Calculated properties

crystal, symmetry, system, theory, remark, result, experiment
(101̄0) trigonal TiNbFe₄ surface, "P3̄m1, trigonal", 8.1 Å thick layer, r2SCAN, doubtful, net moment 1.20 μB per atom, -
(100) tetragonal InGa₂Al₂P₅ surface, "I4̄m2, tetragonal", 3.9 Å thick layer, PBEsol, -, electron affinity 3.82 eV, -
monoclinic La₃In₂Ga₂, "C2/m, monoclinic", -, r2SCAN, -, shortest distance between two atoms 2.529 Å, -
Pt4Pd4Bi, I4/mmm, -, PBEsol, -, bulk modulus 210 GPa, -
Cd2ZnSSe2, P3m1, "neutral Se vacancy (site 2 of 4), 36-atom cell", HSE06, -, theoretical widest gap near the Fermi level 1.684 eV; theoretical gap between filled and empty levels 1.684 eV, -
(110) L10 CoNi surface, -, 8.6 Å thick layer, WC, -, work function 4.61 eV, -
orthorhombic SnPtO₄, "Cmmm, orthorhombic", -, SevenNet-0 (machine-learned potential), -, volume 12.2 Å³ per atom, -
cubic Hf₆InGaN, "F4̄3m, cubic", -, rMS-RPBEl, -, energy of formation -0.51 eV per atom, -
tetragonal Mg₄In₃Ga, "P4/mmm, tetragonal", -, PBEsol, -, energy of formation -0.13 eV per atom, -
hexagonal Y₅Ge₃, "P6₃/mcm, hexagonal", "Pd_Ge center, 1 out of 12", PBEsol, -, density of states within about 0.4 eV of the Fermi level 0.724 states/eV per atom, -
monoclinic V₂Si₂O₇, "C2/m, monoclinic", "B_Si center, 1 out of 6", r2SCAN+D3(BJ), -, net spin moment of the cell 11 μB; largest spin moment on one atom 1.593 μB, -
D019 MoIr₃, -, "Fe_Mo center, 1 out of 6", r2SCAN, -, substitution energy 0.67 eV, -
rhombohedral Ge₇Si₆C₃, "R3m, rhombohedral", -, PET-OMAD-S (machine-learned potential), -, elastic constant C44 44.82 GPa; Poisson's ratio (Hill average) 0.277; Vickers hardness (empirical estimate) 7.700 GPa, -
trigonal RuIr₂Co₂, "P3̄m1, trigonal", -, LDA, -, theoretical band gap 0.00 eV, -
orthorhombic CoNi₃Al₄, "Pmmm, orthorhombic", -, r2SCAN, -, density of states within about 0.4 eV of the Fermi level 0.486 states/eV per atom, -
(110) cubic Y₂NiZn surface, "Fm3̄m, cubic", 12.1 Å thick layer, r2SCAN, -, theoretical band gap 0.00 eV, -
(100) monoclinic YHOSe surface, "P2₁/m, monoclinic", 5.1 Å thick layer, r2SCAN, -, surface energy 0.52 J/m², -
half-Heusler VRuSb, -, -, r2SCAN, -, lattice constant a 6.007 Å; density 8.388 g/cm³; mean distance to the nearest neighbour 2.601 Å; shortest distance between two atoms 2.601 Å, a = 6.065 Å (experimental value quoted from Evers et al.)
monoclinic Ga₂Al₄P₃As₃, "Pm, monoclinic", "neutral V_Al center (site 1 of 4), 24-atom supercell", r2SCAN, -, mean outward shift of the defect site's first shell of neighbours 0.036 Å; largest shift of a host atom 0.257 Å, -
PtTa₂Se₆, -, "Sn_Ta center in a sheet, 1 out of 6", r2SCAN, doubtful, work function 5.54 eV, -
rhombohedral In₃Te₂, "R3̄m, rhombohedral", -, HISS, -, theoretical band gap 0.00 eV, -
(110) tetragonal Mn₂AlSi surface, "P4/mmm, tetragonal", 4.1 Å thick layer, PBEsol, -, net moment 1.21 μB per atom, -
rhombohedral Sc₃Hf₅N₈, "R3̄m, rhombohedral", "neutral Hf_Sc center, pure-element reservoirs, 32-atom supercell", mBEEF, doubtful: it includes the strain energy of another functional's geometry, defect formation energy 0.81 eV, -
pyrite-type GeN₂, -, "F_N center, 1 out of 16", HSE06, doubtful: it includes the strain energy of another functional's geometry, substitution energy -0.92 eV, -